Crystal & Space group & System & measured & Theory & Remark & Result \\
\hline
MoW3Se2Te6 & Pmm2 & - & - & rev-vdW-DF2 & - & formation energy referenced to the Pmm2 phases of Mo2SeTe3 and W2SeTe3 4.850 meV per atom \\
S & P3121 & - & - & PBEsol & - & length of lattice vector a 4.394 angstrom; lattice parameter c 4.405 angstrom \\
cadmium aluminum selenide (CdAl2Se4) & C2 & - & - & PBEsol & - & hole effective mass m_h* harmonically averaged over directions 0.394 m₀ \\
CrCo(110) slab & P4/mmm & slab thickness = 8.6 Å & - & PBEsol & doubtful & electronic DOS in a window of about ±0.2 eV centered on the Fermi energy 1.306 states/eV per atom \\
WMoS2Se2 & P-6m2 & Nb substituting for Mo, 1 in 4 & WMoS2Se2 (alloy, P63/mmc): optical gap 1.74 eV (nanostructure, UV-Vis absorbance) & GFN1-xTB (tight binding) & - & calculated widest band gap in the vicinity of the Fermi level 0.938 eV; calculated gap between the highest occupied and lowest unoccupied levels 0.000 eV \\
InAlAsSb(11-20) slab & R3m & slab thickness = 8.6 Å & - & PBEsol & - & ionization potential (IP) 4.9 eV \\
ordered Cd0.5Zn0.5Te & P3m1 & - & - & r2SCAN & - & length of lattice vector a 4.459 angstrom; lattice parameter c 7.393 angstrom; D_calc 5.647 g/cm³; average nearest-neighbor distance ⟨d_NN⟩ 2.701 angstrom; shortest interatomic contact 2.652 angstrom \\
tetradymite Bi2Te2S & - & 2D sheet, 1L nanosheet & - & PBE+D3(BJ) & - & ionization potential (IP) 5.4 eV \\
Zr3ScB2C4 & Amm2 & - & - & LDA & - & calculated electronic band gap 0.0 eV \\
Mg2GaAl3O8 & P1 & neutral Mg vacancy (site 2 of 2), 28-atom cell, from the pure elements & - & r2SCAN+D4 & doubtful: it includes the strain energy of another functional's geometry & ΔE_f 9.0 eV \\
GeSn2SiO8 & Pmmm & - & - & rigid-ion Morse (force field) & - & bulk elastic modulus 254 GPa \\
magnesium metagermanate (MgGeO3) & C2/m & (001) surface plane, slab thickness = 11.5 Å & - & r2SCAN & doubtful: it includes the strain energy of another functional's geometry & surface formation energy 1.5 J/m2 \\